Compound; Symmetry; Functional; Remark; Volume [Å³/atom]; experiment
Mg4Ce2PtNi; Pm; SevenNet-l3i5 (machine-learned potential); -; 22.2; -
CaRu2SiP; Fmm2; PET-OMat-S (machine-learned potential); -; 16.6; -
AuCu₄Pd₅; Amm2, No. 38; r2SCAN+D3(BJ); -; 13.5; -
Ca₂In₃O₈Sc; Cm, No. 8; HSE06 hybrid DFT; -; 12.4; -
Cu2GeS2Se; Imm2; SevenNet-0 (machine-learned potential); -; 19.9; -
weberite-type CrF₇Na₂Ni; -; DFT (PBEsol); -; 12.2; volume = 12.37 Å³/atom (diffraction)
La₂Pd₂Y₃; P1̄, No. 2; r2SCAN meta-GGA; -; 28.5; -
Cu₅Ni₄; I4/mmm, No. 139; DFT (PBEsol); -; 10.8; -
Fe2Ir; C2/m; r2SCAN meta-GGA; -; 12.9; -
As₂FeZr₆; P6̄2m, No. 189; vdW-DF-cx; -; 18.9; -
S₂Se₅Sr₈Te; Immm, No. 71; MACE-MPA-0+D3(BJ) (machine-learned potential); -; 30.0; -
Hf5Se4; I4/m; DFT (PBEsol); -; 20.5; -
elemental gallium-III; I4/mmm, No. 139; r2SCAN meta-GGA; -; 17.9; Ga (Cmcm): volume = 18.68 Å³/atom (257 K, diffraction)
AgHfZr₄; P4/mmm, No. 123; r2SCAN+rVV10; -; 21.8; -
Hf₂SSe₃Te₄Zr₂; Cm, No. 8; r2SCAN+D3(BJ); -; 27.6; -
AuY; Cmcm, No. 63; r2SCAN meta-GGA; -; 23.8; AuY (Pm-3m): volume = 22.54 Å³/atom (diffraction)
CdHgS₂Te₈Zn₈; Cm, No. 8; PET-OMAD-S (machine-learned potential); -; 27.4; -
BaMgAuGa2; Imm2; DFT (PBEsol); -; 23.0; -
At₆C₃In₅Lu; P31m, No. 157; r2SCAN+D3(BJ); -; 26.4; -
I₃Ni; R3̄, No. 148; r2SCAN+D3(BJ); -; 31.9; -
P₂ScTi₂Zr; I4mm, No. 107; MACE-MPA-0 (machine-learned potential); -; 16.5; -
AlGa₂P₃; C222, No. 21; PET-OMAD-S (machine-learned potential); -; 20.2; -
Ag₃Co₅Ni₄; Cm, No. 8; r2SCAN meta-GGA; doubtful: it relaxed to a cell whose proportions differ from the given one's by over 8%; 12.6; -
chalcopyrite copper indium ditelluride; -; optPBE-vdW; -; 31.8; volume = 29.33 Å³/atom (diffraction)
AgAuGa₂Mg₂Zr; P2/m, No. 10; r2SCAN meta-GGA; -; 18.9; -
CaMg₃Zn; P2₁/m, No. 11; r2SCAN meta-GGA; -; 24.5; -
Ti6CSb2; Fm-3m; r2SCAN meta-GGA; -; 16.1; -
NbWCo4; F-43m; r2SCAN meta-GGA; -; 12.7; -
Co₄Mn; P1̄, No. 2; MACE-MPA-0 (machine-learned potential); doubtful; 11.5; -
barium ruthenium trioxide (BaRuO₃); Imma, No. 74; DFT (PBEsol); -; 12.6; BaRuO3 (R-3m): volume = 13.78 Å³/atom (diffraction)
Ag₂Al₂La; I4/mmm, No. 139; MACE-MPA-0 (machine-learned potential); -; 21.9; -
Ti3N4; Pnma; r2SCAN meta-GGA; -; 10.0; -